Calculated properties

## ScLaTe, (100) slab, ca. 9 Å thick, in the ordered crystal's own setting
PBE results
workfunction: 3.08 eV

## B2NP (space group P3m1), P_N (q = 0) center, 36-atom cell, chemical potentials of the pure elements
LDA results
remark: doubtful: it includes the strain energy of another functional's geometry
formation enthalpy: 0.49 eV

## Sn3Si4 (space group R3m)
PET-OMAD-S (machine-learned potential) results
formation energy from the elements: 0.18 eV atom⁻¹

## wurtzite boron nitride, (10-10) surface plane, 19.9 Å thick film
PBE results
⟨dNN⟩: 1.538 Å
film thickness t from the outermost nuclear positions: 18.32 Å
minimum atomic pair distance r_min: 1.393 Å

## Sn3S2Se4 (space group C2/m), two-dimensional (2D) nanosheet, 1L
PET-OMat-S (machine-learned potential) results
remark: doubtful: it includes the strain energy of another functional's geometry
formation energy from the elements: -0.35 eV atom⁻¹

## RbBiO3 (space group Pm-3m)
MACE-MPA-0 (machine-learned potential) results
polycrystalline shear modulus in the Voigt-Reuss-Hill approximation: 46.59 GPa
polycrystalline Young's modulus (Hill): 114.7 GPa
second-order elastic constant C11: 155.0 GPa
second-order elastic constant C12: 29.01 GPa
second-order elastic constant C44: 38.02 GPa
isotropic Poisson ratio (VRH): 0.231

## Sn2AgLi2 (space group I4_1/amd)
PBEsol results
electronic DOS in a window of about ±0.2 eV centered on the Fermi energy: 0.245 states/eV per atom

## α-PbO2-type tin dioxide (space group Pbcn), (010) surface plane, 8.7 Å thick film
revPBE+D3(BJ) results
ionization energy: 7.11 eV
measured: SnO2 (P42/mnm): ionisation energy = 8.6 eV

## Al3P2As (space group Imm2), (010) surface, 5.9 Å film
TPSS results
CBM depth below vacuum: 5.15 eV

## Ga3PAs2 (space group Imm2), (100) surface plane, 5.9 Å thick film
HSE06@PBE results
ionization energy: 5.50 eV

## γ-CuI (space group F-43m)
HSE06+D3(BJ) results
calculated E_gap: 2.69 eV
measured: band gap = 2.95 eV

## half-Heusler LuPtBi (space group F-43m), Ni substituting for Pt, 25% Ni
PBEsol results
a: 6.522 Å
mean dopant-site bond length (CN = 8): 2.780 Å
relative change in mean atomic volume: -2.688 %

## MgScAlO4 (space group R3m), Zn substituting for Al, 1 in 4
r²SCAN results
net spin magnetic moment per cell: 1 Bohr magnetons
maximum local spin moment: 0.235 Bohr magnetons

## zinc metasilicate (space group C2/m), Cl_O center (next to 2 Si and 1 Zn), 1 out of 18
PBE results
calculated largest energy gap near the Fermi level: 2.462 eV
calculated HOMO-LUMO energy gap ΔEHL: 0.000 eV

## RbCsSiBrI5 (space group Imm2), (010) surface plane, 4.0 Å thick film
PBEsol results
calculated minimum vertical band gap: 1.006 eV

## Rh2CeP2 (space group P4/nmm)
PBEsol results
a: 4.109 Å
c lattice constant: 9.414 Å
calculated density: 8.525 g/cm³
⟨dNN⟩: 2.495 Å
minimum atomic pair distance r_min: 2.316 Å